Computed values

Sc substituting for Ga in rhombohedral LaGaO3 (R-3c) (1 in 6) was studied in GW (G0W0@HSE06), where its theoretical widest band gap in the vicinity of the Fermi level equals 6.438 eV and its theoretical occupied-unoccupied gap equals 6.438 eV. In experiments on undoped LaGaO3 (Pnma), the band gap is 4.4 eV. Within DFT-LDA, L10 CuAu is found to have an average DOS within approximately ±0.4 eV of the Fermi level of 0.286 states/eV per atom. A (0001)-oriented film of CuPd3 (thickness t ≈ 9 Å) was studied in HSE, where its average DOS within approximately ±0.2 eV of the Fermi level equals 0.623 states/eV per atom. S_O (site 3 of 3) in SnLa3O3 (P-1) (site fraction 1/12) was studied in HSE, where its substitution energy equals 2.30 eV. Within HSE, In_Al (site 1 of 4) in aluminum (P31m) (site fraction 1/54) is found to have a substitution energy of 0.77 eV. The (100) face of Al2ZnCu2 (Pmmn) (thickness t = 8.1 Å) was studied in HSE, where its theoretical VBM–CBM gap equals 0.00 eV. Within mBJ, a neutral S interstitial in HgZn2SSe2 (I-4m2) (30-atom cell) is found to have a theoretical widest band gap in the vicinity of the Fermi level of 1.750 eV and a theoretical occupied-unoccupied gap of 1.750 eV. P_Si⁰ in CuZrSiP (P4/nmm) (32-atom supercell, referenced to the pure elements) was studied in r²SCAN, where its formation enthalpy equals -0.42 eV. The (110) face of NbHf2CN2 (I4mm) (thickness t = 11.2 Å) was studied in HSE, where its average DOS within approximately ±0.2 eV of the Fermi level equals 0.238 states/eV per atom. Within GGA-PBEsol, Ag_Ti in MoTi2Sb (P4/mmm) (site fraction 1/16) is found to have an average DOS within approximately ±0.4 eV of the Fermi level of 0.707 states/eV per atom. The (100) face of In2Ba3Ge2 (Immm) (thickness t = 8.9 Å) was studied in PET-OMat-S (machine-learned potential), where its surface energy per unit area equals 0.50 J/m². Within DFT-LDA, Bi_Ge (site 1 of 2) in CdAg4Ge2S7 (Cc) (site fraction 1/4) (remark: doubtful: it includes the strain energy of another functional's geometry) is found to have a substitution energy of 1.41 eV. The (111) surface of YbTl3 (Pm-3m) (10.9 Å film) was studied in r²SCAN, where its average distance from each atom to its closest neighbor equals 3.294 Å, its film thickness (nucleus to nucleus) equals 8.498 Å and its shortest nearest-neighbor distance equals 3.255 Å. Within r²SCAN, Si substituting for Al (next to 3 C) in Al8C3N4 (R-3m) (3.12% Si) is found to have an a-axis lattice constant of 3.206 Å, a c-axis length of 55.17 Å, an avg. dopant–NN distance (3 neighbors) of 1.831 Å and a relative change in volume per atom of -0.795 %. Within HSE, the (001) surface of CaPdAs2 (Cmcm) (9.3 Å film) is found to have a vacuum work function of 4.08 eV. Within r²SCAN, Sb_Sn in SnIn4Ag3 (P3m1) (site fraction 1/4) (remark: doubtful: the cells may differ in a second way, such as a distortion that only some of them made, so their differences needn't come from the stated change) is found to have an a-axis lattice constant of 3.156 Å, a c-axis length of 21.53 Å, an avg. dopant–NN distance (12 neighbors) of 3.466 Å and a relative change in volume per atom of 1.516 %. Zn_In (site 2 of 2) in AlIn7As8 (I-4m2) (site fraction 1/14) was studied in GGA-PBEsol (remark: doubtful), where its substitution energy equals 0.47 eV. Within r²SCAN, Pd5Se2 (P-1) is found to have an a-axis lattice constant of 5.540 Å, a b lattice parameter of 6.073 Å and a c-axis length of 7.497 Å. Within MACE-MPA-0 (machine-learned potential), Sn2CuAuPd (P3m1) is found to have a min. optical phonon freq. at Γ (imag. as negative) of 49.14 cm⁻¹. The (110) surface of ScHfCu (I4mm) (11.1 Å film) was studied in MS-B86bl (remark: doubtful: it includes the strain energy of another functional's geometry), where its surface energy per unit area equals 1.39 J/m². Within PET-OMAD-S (machine-learned potential), Ti2TaSi3 (P2/m) is found to have a modulus of rigidity (Hill average) of 54.71 GPa, a Young's modulus (Voigt–Reuss–Hill average) of 145.9 GPa, a Poisson's ratio (Voigt–Reuss–Hill average) of 0.334, a polycrystalline P-wave velocity of 5.677 km s⁻¹, a transverse elastic wave velocity in the polycrystal of 2.836 km s⁻¹ and a Debye temperature from elastic constants of 386.8 K. Within r2SCAN-L, Sb_Sn (next to 2 S and 4 Se) in SnHfSSe3 (P2/m) (site fraction 1/4) (remark: doubtful: it includes the strain energy of another functional's geometry) is found to have a substitution energy of 0.56 eV. Within rev-vdW-DF2, AlNi4Ge (Pmc21) is found to have an average DOS within approximately ±0.4 eV of the Fermi level of 0.520 states/eV per atom. The (101) face of gadolinium oxytelluride (I4/mmm) (thickness t = 3.7 Å) was studied in GGA-PBEsol, where its largest on-site spin moment equals 6.764 μB. Sr2PbZr3F18 (Immm) was studied in SevenNet-0+D3(BJ) (machine-learned potential), where its volume per atom equals 22.1 Å³ per atom. The (100) face of InAgAu (I4mm) (thickness t = 10.7 Å) was studied in SevenNet-l3i5 (machine-learned potential), where its surface energy per unit area equals 0.62 J/m². Within MVS, a (11-20) film of YNi2Ga (about 12 Å thick (on the ordered crystal's own axes), with Sn for the outermost Ga) is found to have an average DOS within approximately ±0.2 eV of the Fermi level of 0.675 states/eV per atom. Within SCAN, HfI3 (P-31m) is found to have a theoretical widest band gap in the vicinity of the Fermi level of 0.651 eV and a theoretical occupied-unoccupied gap of 0.000 eV. Within HSE, CuLaO3 (P21/c) is found to have a shortest nearest-neighbor distance of 1.799 Å. Al3NiCoIr (P3m1) was studied in r²SCAN, where its average DOS within approximately ±0.4 eV of the Fermi level equals 0.264 states/eV per atom, its DOS spin polarization near EF equals 33.49 % and its largest on-site spin moment equals 1.185 μB. Within GGA-PBEsol, Ir8YSr3 (Cm) is found to have an average DOS within approximately ±0.4 eV of the Fermi level of 0.861 states/eV per atom. Within HSE12s, In_Sb in tetradymite-type Sb2SeTe2 (R-3m) (site fraction 1/14) is found to have a theoretical widest band gap in the vicinity of the Fermi level of 0.615 eV and a theoretical occupied-unoccupied gap of 0.615 eV. Experimentally, undoped Sb2SeTe2 (R-3m) has a band gap of 0.34 eV (296 K, optical transmission).